Calculated properties

According to HSEsol, of the electrons alone, at long wavelengths, Tl2Hg4AlCl9 (P1) has an optical birefringence of 0.261 and a refractive index of 1.861.
According to HSEsol, of the electrons alone, at long wavelengths, ordered Ga0.6Al0.4As (C2, no. 5) has an optical birefringence of 0.001 and a refractive index of 3.106. Measurements on Ga0.6Al0.4As (alloy, F-43m) find a refractive index of 4.1 (at 457.9 nm).
At the r2SCAN, of the electrons alone, at long wavelengths level, Bi24V2O41 (P222, no. 16) shows an optical birefringence of 0.050 and a refractive index of 2.367.
According to PBE0, of the electrons alone, at long wavelengths, Ba5Si8O21 (C2/c, no. 15) has an optical birefringence of 0.022 and a refractive index of 1.604.
At the r2SCAN, of the electrons alone, at long wavelengths level, Zn2SiO4-III (Pnma) shows an optical birefringence of 0.016 and a refractive index of 1.731. In the lab, Zn2SiO4 (rhombohedral, R-3) shows a refractive index of 1.71 (anisotropic). In the lab, Zn2SiO4 (β) shows a size of the birefringence of 0.009 (at 589 nm).
At the HSE06+D3, of the electrons alone, at long wavelengths level, tungsten(IV) sulfide (P6_3/mmc, no. 194) shows an optical birefringence of 1.116 and a refractive index of 3.298. As measured, WS2 (P63/mmc) has a size of the birefringence of 1.31 (roughly, optically negative, for light of 1,550 nm, by spectroscopic ellipsometry, on exfoliated multilayer flakes) and a refractive index of 3.75 (at 1550 nm, in the basal plane, spectroscopic ellipsometry).
At the r2SCAN, of the electrons alone, at long wavelengths level, scandium orthoaluminate (R3c, no. 161) shows an optical birefringence of 0.058 and a refractive index of 1.976.
According to r2SCAN, of the electrons alone, at long wavelengths, Na2CdSnS4 (Pmn2_1, no. 31) has an optical birefringence of 0.172 and a refractive index of 2.016.
According to r2SCAN, of the electrons alone, at long wavelengths, Na2Al4O7 (P-1) has an optical birefringence of 0.012 and a refractive index of 1.667.
According to r2SCANh, of the electrons alone, at long wavelengths, BeCN2 (I-42d, no. 122) has an optical birefringence of 0.478 and a refractive index of 1.856.
At the HSE06, on the structure from r2SCAN+U, of the electrons alone, at long wavelengths level, LaGdCuTiO6 (P1, no. 1) shows an optical birefringence of 0.077 and a refractive index of 2.232.
According to r2SCAN+U, of the electrons alone, at long wavelengths, TiWO5 (I4, no. 79) has an optical birefringence of 0.036 and a refractive index of 2.279.